AM05 predicts that InLiO (P4/mmm) has a density of states within about 0.2 eV of the Fermi level of 0.158 states/eV per atom and a mean Fermi velocity of 7.309 10⁵ m/s.
DFT (LDA) gives ReMoTe4 (R3m) a density of states within about 0.2 eV of the Fermi level of 0.660 states/eV per atom.
DFT-PBEsol predicts that ScZn2Te3F (P-6m2) (remark: doubtful) has a density of states within about 0.2 eV of the Fermi level of 0.140 states/eV per atom.
vdW-DF-cx gives Fe2BiScO6 (R3) (ferromagnetic) a density of states within about 0.2 eV of the Fermi level of 0.512 states/eV per atom, a spin polarisation near the Fermi level of -99.85 % and a largest spin moment on one atom of 3.606 μB.
optB88-vdW predicts that hcp elemental tantalum (P63/mmc) has a density of states within about 0.2 eV of the Fermi level of 1.282 states/eV per atom and a mean Fermi velocity of 4.912 10⁵ m/s.
DFT-r2SCAN gives SnAg3 (P-6m2) (remark: doubtful) a density of states within about 0.2 eV of the Fermi level of 0.290 states/eV per atom and a mean Fermi velocity of 11.21 10⁵ m/s.
DFT-PBEsol gives an atomically thin sheet of niobium(IV) sulfide (cell parameters taken from HfS2) a density of states within about 0.2 eV of the Fermi level of 0.855 states/eV per atom.
PBE+D3(BJ) gives Ti3Se2Te4 (P3m1) (uniaxial [11-20] strain of +4.5%, laterally clamped) a density of states within about 0.2 eV of the Fermi level of 0.440 states/eV per atom, an energy relative to the unstrained cell of 12.81 meV/atom and a uniaxial stress, positive in tension of 3.899 GPa.
PW91 predicts that GaP (P-6m2) has a density of states within about 0.2 eV of the Fermi level of 0.375 states/eV per atom, a mean Fermi velocity of 10.51 10⁵ m/s and an energy relative to the wurtzite structure of 511.2 meV/atom.
DFT-r2SCAN predicts that InNiAg2Au (R3m) has a density of states within about 0.2 eV of the Fermi level of 0.402 states/eV per atom.
DFT-PBEsol gives Pb4Ge5C (R3m) a density of states within about 0.2 eV of the Fermi level of 0.253 states/eV per atom.
LAK predicts that fcc titanium has a density of states within about 0.2 eV of the Fermi level of 1.420 states/eV per atom and a mean Fermi velocity of 3.546 10⁵ m/s.
DFT-r2SCAN gives CoMo2S4 (C2/m) (+2% biaxial strain parallel to (010)) a density of states within about 0.2 eV of the Fermi level of 0.350 states/eV per atom.
DFT-PBE gives dicobalt boride (I4/mcm) (+1.5% biaxial strain parallel to (001)) a density of states within about 0.2 eV of the Fermi level of 1.169 states/eV per atom, a spin polarisation near the Fermi level of -53.21 %, a largest spin moment on one atom of 1.051 μB, an energy relative to the unstrained cell of 5.435 meV/atom and a mean in-plane stress, positive in tension of 6.133 GPa. Experimentally, unstrained Co2B (tetragonal CuAl2-type, I4/mcm) has an ordered moment of 0.8 μB (for Co).
DFT-PBEsol predicts that Ni4SiGe3 (Pm) has a density of states within about 0.2 eV of the Fermi level of 0.293 states/eV per atom.
GFN1-xTB (tight binding) predicts that niobium(II) sulfide (F-43m) has a density of states within about 0.2 eV of the Fermi level of 5.025 states/eV per atom and a mean Fermi velocity of 0.632 10⁵ m/s.
DFT (LDA) gives FeMn (Pm-3m) (-1.5% [111] uniaxial strain) a density of states within about 0.2 eV of the Fermi level of 1.195 states/eV per atom, a mean Fermi velocity of 2.956 10⁵ m/s, a spin polarisation near the Fermi level of 52.48 % and a largest spin moment on one atom of 1.600 μB.
DFT-PBE predicts that CuSn8Sb (C222) (on the lattice of AuSn8Sb) (remark: doubtful) has a density of states within about 0.2 eV of the Fermi level of 0.572 states/eV per atom.
WC predicts that SnGeSi (Imma) (remark: doubtful) has a density of states within about 0.2 eV of the Fermi level of 0.074 states/eV per atom.
r²SCAN+rVV10 predicts that Hg3Tl (Pm-3m) has a density of states within about 0.2 eV of the Fermi level of 0.283 states/eV per atom.
DFT-PBEsol gives TlPt5Si (P4/mmm) (+1.5% biaxial strain parallel to (001)) a density of states within about 0.2 eV of the Fermi level of 0.528 states/eV per atom, an energy relative to the unstrained cell of 6.889 meV/atom and a mean in-plane stress, positive in tension of 4.376 GPa.
DFT (LDA) predicts that WSnYbO6 (P4mm) (P = 6 GPa) has a density of states within about 0.2 eV of the Fermi level of 0.686 states/eV per atom.
DFT-PBEsol predicts that Sn4Pt (Ccce) (+2% biaxial strain parallel to (001), zero out-of-plane strain) has a density of states within about 0.2 eV of the Fermi level of 0.351 states/eV per atom, an energy relative to the unstrained cell of 8.866 meV/atom and a mean in-plane stress, positive in tension of 2.920 GPa.
DFT (LDA) predicts that Sn2CGe (Pmm2) (P = 3 GPa) has a density of states within about 0.2 eV of the Fermi level of 0.276 states/eV per atom and a mean Fermi velocity of 8.214 10⁵ m/s.